Simulation summary

1. K4Li3As7Te7O42 (P3): a learned potential, quasi-harmonic to first order, on a structure that the potential relaxed and DFT didn't direction-averaged linear CTE at 300 K (MLIP) 7.8 10⁻⁶/K, mean linear thermal expansion coefficient from 300 to 1000 K predicted by a machine-learning potential 9.0 10⁻⁶/K, MLIP-predicted mode-averaged Gruneisen parameter at T = 300 K 0.31, thermal pressure coefficient αK_T at 300 K (MLIP) 0.64 MPa/K, a-axis CTE at 300 K (MLIP) 4.4 10⁻⁶/K, α_b (300 K, MLIP) 4.4 10⁻⁶/K
2. RbKPtC2 (P2_1/m): a learned potential, quasi-harmonic to first order, on a structure that the potential relaxed and DFT didn't direction-averaged linear CTE at 300 K (MLIP) 17.8 10⁻⁶/K, MLIP-predicted mode-averaged Gruneisen parameter at T = 300 K 1.13, thermal pressure coefficient αK_T at 300 K (MLIP) 1.57 MPa/K
3. TaPO2N2 (I41md): a learned potential, quasi-harmonic to first order, on a structure that the potential relaxed and DFT didn't direction-averaged linear CTE at 300 K (MLIP) 3.0 10⁻⁶/K, mean linear thermal expansion coefficient from 300 to 1000 K predicted by a machine-learning potential 4.1 10⁻⁶/K, MLIP-predicted mode-averaged Gruneisen parameter at T = 300 K 0.87, thermal pressure coefficient αK_T at 300 K (MLIP) 2.22 MPa/K, a-axis CTE at 300 K (MLIP) 3.0 10⁻⁶/K, α_b (300 K, MLIP) 3.0 10⁻⁶/K
4. Cr2WO6 (P-31m): a learned potential, quasi-harmonic to first order, on a structure that the potential relaxed and DFT didn't direction-averaged linear CTE at 300 K (MLIP) 4.0 10⁻⁶/K, mean linear thermal expansion coefficient from 300 to 1000 K predicted by a machine-learning potential 5.4 10⁻⁶/K, MLIP-predicted mode-averaged Gruneisen parameter at T = 300 K 1.04, thermal pressure coefficient αK_T at 300 K (MLIP) 3.09 MPa/K, a-axis CTE at 300 K (MLIP) 3.4 10⁻⁶/K, α_b (300 K, MLIP) 3.4 10⁻⁶/K
5. CsRbF2 (Fd-3m): PET-OMAD, quasi-harmonic to first order (on a structure that the potential relaxed and DFT didn't) direction-averaged linear CTE at 300 K (MLIP) 42.1 10⁻⁶/K, MLIP-predicted mode-averaged Gruneisen parameter at T = 300 K 1.94, a-axis CTE at 300 K (MLIP) 42.1 10⁻⁶/K, α_b (300 K, MLIP) 42.1 10⁻⁶/K, MLIP-predicted c-axis CTE at 300 K 42.1 10⁻⁶/K
6. Ca4FeO5 (R-3m): a learned potential, quasi-harmonic to first order, on a structure that the potential relaxed and DFT didn't direction-averaged linear CTE at 300 K (MLIP) 12.8 10⁻⁶/K, mean linear thermal expansion coefficient from 300 to 1000 K predicted by a machine-learning potential 14.2 10⁻⁶/K, MLIP-predicted mode-averaged Gruneisen parameter at T = 300 K 1.77, thermal pressure coefficient αK_T at 300 K (MLIP) 4.77 MPa/K, a-axis CTE at 300 K (MLIP) 12.1 10⁻⁶/K, α_b (300 K, MLIP) 12.1 10⁻⁶/K
7. MnMo2O7 (R-3): PET-OMat, quasi-harmonic to first order (on a structure that the potential relaxed and DFT didn't) direction-averaged linear CTE at 300 K (MLIP) 14.2 10⁻⁶/K, MLIP-predicted mode-averaged Gruneisen parameter at T = 300 K 0.34, a-axis CTE at 300 K (MLIP) 31.4 10⁻⁶/K, α_b (300 K, MLIP) 31.4 10⁻⁶/K, MLIP-predicted c-axis CTE at 300 K -20.4 10⁻⁶/K
8. Li3DyS3 (Pm): a learned potential, quasi-harmonic to first order, on a structure that the potential relaxed and DFT didn't direction-averaged linear CTE at 300 K (MLIP) 17.6 10⁻⁶/K, mean linear thermal expansion coefficient from 300 to 1000 K predicted by a machine-learning potential 19.6 10⁻⁶/K, MLIP-predicted mode-averaged Gruneisen parameter at T = 300 K 1.03, thermal pressure coefficient αK_T at 300 K (MLIP) 1.92 MPa/K
9. BeFe2(TeO3)4 (I-42d): a learned potential, quasi-harmonic to first order, on a structure that the potential relaxed and DFT didn't direction-averaged linear CTE at 300 K (MLIP) 9.4 10⁻⁶/K, mean linear thermal expansion coefficient from 300 to 1000 K predicted by a machine-learning potential 10.7 10⁻⁶/K, MLIP-predicted mode-averaged Gruneisen parameter at T = 300 K 0.52, thermal pressure coefficient αK_T at 300 K (MLIP) 1.07 MPa/K, a-axis CTE at 300 K (MLIP) 9.8 10⁻⁶/K, α_b (300 K, MLIP) 9.8 10⁻⁶/K
10. ThSiO4 (I41/amd): PET-MAD, quasi-harmonic to first order (on a structure that the potential relaxed and DFT didn't) direction-averaged linear CTE at 300 K (MLIP) 2.2 10⁻⁶/K, mean linear thermal expansion coefficient from 300 to 1000 K predicted by a machine-learning potential 3.2 10⁻⁶/K, MLIP-predicted mode-averaged Gruneisen parameter at T = 300 K 0.47, a-axis CTE at 300 K (MLIP) 0.5 10⁻⁶/K, α_b (300 K, MLIP) 0.5 10⁻⁶/K, MLIP-predicted c-axis CTE at 300 K 5.4 10⁻⁶/K; vs expt.: linear thermal expansion coefficient = 2.5 10⁻⁶/K (zircon structure, 298 to 773 K), linear thermal expansion coefficient = 2.5 10⁻⁶/K (in the basal plane, 298 to 773 K, quoted from Subbarao), linear thermal expansion coefficient = 5.3 10⁻⁶/K (along c, 298 to 773 K, quoted from Subbarao)
11. ZnFe2Te4O12 (I-42d): a learned potential, quasi-harmonic to first order, on a structure that the potential relaxed and DFT didn't direction-averaged linear CTE at 300 K (MLIP) 10.5 10⁻⁶/K, mean linear thermal expansion coefficient from 300 to 1000 K predicted by a machine-learning potential 11.6 10⁻⁶/K, MLIP-predicted mode-averaged Gruneisen parameter at T = 300 K 0.55, thermal pressure coefficient αK_T at 300 K (MLIP) 1.10 MPa/K, a-axis CTE at 300 K (MLIP) 7.3 10⁻⁶/K, α_b (300 K, MLIP) 7.3 10⁻⁶/K